Simulation summary

Q: What does r2SCAN+rVV10 give for Ni3Au3Pd2 (C222)?
A: The heat of formation is 0.07 eV atom⁻¹.

Q: What does DFT (PBEsol) give for K3CdH5 (I4/mcm)?
A: The lowest Γ-point phonon frequency excluding acoustic modes (imaginary reported as negative) is 52.50 cm-1, the relative permittivity εr (electronic contribution, averaged over directions) is 3.202, the zero-frequency electronic refractive index (directional average) is 1.790 and the extraordinary minus ordinary refractive index is 0.025.

Task: estimate the DFT-LDA result for InAl4Sb3As2 (I-4m2).
Answer: reciprocal of the direction-averaged inverse hole effective mass 0.159 m_e, GH 31.06 GPa, polycrystalline Young's modulus (Hill) 79.48 GPa, elastic constant C11 108.3 GPa and elastic constant C12 26.64 GPa

Task: estimate the DFT (PBEsol) result for HfZr2Rh6Ga3 (Immm) (at 7.5 gigapascals).
Answer: density of electronic states g(E) within roughly 0.4 eV on either side of the Fermi level 0.293 states/eV per atom

Task: estimate the vdW-DF3-opt2 result for BeZn3Te4 (P3m1).
Answer: calculated band gap 1.44 eV

Task: estimate the hybrid DFT (HSE06) result for NiRhCu8 (P2/m).
Answer: density of electronic states g(E) within roughly 0.4 eV on either side of the Fermi level 0.321 states/eV per atom, GH 58.05 GPa, polycrystalline Young's modulus (Hill) 154.2 GPa, ω_max(Γ) of the simulation cell 252.6 cm-1, ν (Hill average) 0.328 and longitudinal acoustic velocity (polycrystalline average) 4.944 km/s

Q: What does DFT (PBEsol) give for Ni2P (Fm-3m)?
A: The atomic volume is 11.6 Å³/atom.
Experimentally, Ni2P (P-62m) has a volume of 11.17 Å³/atom (diffraction).

Task: estimate the DFT (r2SCAN) result for Mn2N (P63/mmc) (+2.4% (0001) biaxial strain).
Answer: lowest Γ-point phonon frequency excluding acoustic modes (imaginary reported as negative) 166.5 cm-1